{"compound": "GeSiN2", "space_group": "P3m1, no. 156", "method": "PBE+D3(BJ)", "computed bandgap energy [eV]": 1.46}
{"compound": "wolframite-type MnWO4", "system": "under biaxial strain of +3% in the (100) plane", "method": "GGA-PBEsol", "cell volume per atom [A^3/atom]": 11.6, "measured": "unstrained MnWO4 (P2/c): volume = 11.53 Å³/atom (diffraction)"}
{"compound": "GeTeO4", "space_group": "Cmmm, no. 65", "method": "PET-OMat-S (machine-learned potential)", "lowest zone-center optical phonon frequency (negative if imaginary) [cm-1]": -109.2}
{"compound": "Ag2MnV2F14", "space_group": "C2/m", "method": "r²SCAN", "maximum spin magnetic moment on a single atom [μB]": 4.490}